Cs2KNiF6(110) slab (Fm-3m), 9.4-Å-thick slab
functional: HSE06 hybrid DFT
ionization potential: 7.07 eV

Y2ScIn3Se6 (C2/m), (010) surface, 6.0 Å film
functional: HISS
ionization potential: 4.17 eV

orthorhombic SrSnO3(001) slab (Pnma), 8.6-Å-thick slab
functional: HSE06 hybrid DFT
ionization potential: 6.92 eV
expt.: SrSnO3 (Pnma): ionisation energy = 7.923 eV (film, 11 nm, in situ UPS)

KIBr2(10-10) slab (R-3m), 9.1-Å-thick slab
functional: HSE06 hybrid DFT
ionization potential: 6.73 eV

Mg2SSe(010) slab (Pmmn), 10.6-Å-thick slab
functional: SCAN
ionization potential: 5.31 eV

Sb2S2Te (R-3m), nanosheet, 3 ML
functional: rMS-RPBEl
ionization potential: 5.67 eV

CuTeSeCl (P21/c), nanosheet, 3 ML
functional: r²SCAN+D4
ionization potential: 5.42 eV

CsAlCl4(100) slab (Pnma), 5.8-Å-thick slab
functional: HSE06 hybrid DFT
ionization potential: 8.46 eV

KScO2(11-20) slab (P63/mmc), 4.8-Å-thick slab
functional: r2SCAN meta-GGA
ionization potential: 3.57 eV

ZrS2IBr (P-1), sheet, 2 layers
functional: TM
ionization potential: 6.07 eV

FrGaSSe(100) slab (P-1), 11.1-Å-thick slab
functional: DFT (PBEsol)
ionization potential: 5.21 eV

CdInPS(11-20) slab (R3m), 4.1-Å-thick slab
functional: HSE06 hybrid DFT
ionization potential: 6.21 eV

CaMgSi2P4(100) slab (I-4), 9.5-Å-thick slab
functional: r2SCAN meta-GGA
ionization potential: 5.48 eV

Cd2P3I (C2/c), (010) surface, 13.9 Å film
functional: HSE06 hybrid DFT
ionization potential: 4.86 eV

HgGaTeI (P3m1), nanosheet, 1 ML
functional: r²SCAN+rVV10
remark: doubtful
ionization potential: 5.72 eV

Nb2Mo3Se10 (Cm), nanosheet, 1 ML
functional: HSE06+D3(BJ)
remark: doubtful: this k-mesh is coarse for a metal
ionization potential: 5.85 eV